With GGA-PBEsol, we obtain for Zr2N2Te [P63/mmc] (-1% biaxial strain in the (0001) plane) (remark: without LO-TO splitting) a highest zone-center phonon of 565 cm-1.
With GGA-PBEsol, we obtain for α-Sn (-0.5% biaxial strain in the (110) plane) (remark: without LO-TO splitting) a highest zone-center phonon of 185 cm-1. Experimentally, Sn (diamond cubic (alpha-Sn), Fd-3m) has a highest zone-centre phonon of 198 cm⁻¹ (film, 300 K, Raman spectroscopy).
Calculations on alpha-PbO2-type GeO2 (+4.5% shear strain between [010] and [100]) with r²SCAN (remark: without LO-TO splitting) yield a highest zone-center phonon of 830 cm-1. Experiment gives unstrained GeO2 (rutile-type, P42/mnm) a highest zone-centre phonon of 873 cm⁻¹ (300 K, micro-Raman spectroscopy).
Calculations on LiCu2Sb2 [I4/mmm] with PET-OMat-S (machine-learned potential) (remark: without LO-TO splitting) yield a highest zone-center phonon of 185 cm-1.
Calculations on Tl2CuSbS4 [I-42m] with HSE (remark: without LO-TO splitting) yield a highest zone-center phonon of 348 cm-1.
With SevenNet-l3i5 (machine-learned potential), we obtain for LiBiF4 [I41/amd] (remark: without LO-TO splitting) a highest zone-center phonon of 415 cm-1.
Calculations on HgCu2SiS2Se2 [Fmm2] with GGA-PBEsol (remark: without LO-TO splitting) yield a highest zone-center phonon of 458 cm-1.
Calculations on Cs2LiInCl6 [P-3m1] with HSE (remark: without LO-TO splitting) yield a highest zone-center phonon of 325 cm-1. In the lab, Cs2LiInCl6 (R-3m) shows a highest zone-centre phonon of 321 cm⁻¹ (powder, Raman).
With PET-MAD-S 1.6+D3(BJ) (machine-learned potential), we obtain for Te2O3F2 [P-1] (-1% biaxial strain in the (001) plane) (remark: without LO-TO splitting) a highest zone-center phonon of 729 cm-1.
With GGA-PBEsol, we obtain for InAl2P2Bi [Cm] (remark: without LO-TO splitting) a highest zone-center phonon of 430 cm-1.
With r²SCAN, we obtain for BaLa2HfO6 [R3] (remark: without LO-TO splitting) a highest zone-center phonon of 612 cm-1.
Calculations on Al2SiS [I-42d] (-1% uniaxial strain along [100]) with r²SCAN (remark: without LO-TO splitting) yield a highest zone-center phonon of 480 cm-1.
With GGA-PBEsol, we obtain for Ag2HgSnSe2Te2 [Fmm2] (remark: without LO-TO splitting) a highest zone-center phonon of 200 cm-1.
Calculations on ScBiO3 [Cc] with GGA-PBEsol (remark: without LO-TO splitting) yield a highest zone-center phonon of 655 cm-1.
Calculations on TiSi2-type TiGe2 (-1% biaxial strain in the (100) plane) with GGA-PBEsol (remark: without LO-TO splitting) yield a highest zone-center phonon of 332 cm-1.
With SevenNet-l3i5 (machine-learned potential), we obtain for CaMgRh2N2 [Fmmm] (remark: without LO-TO splitting) a highest zone-center phonon of 868 cm-1.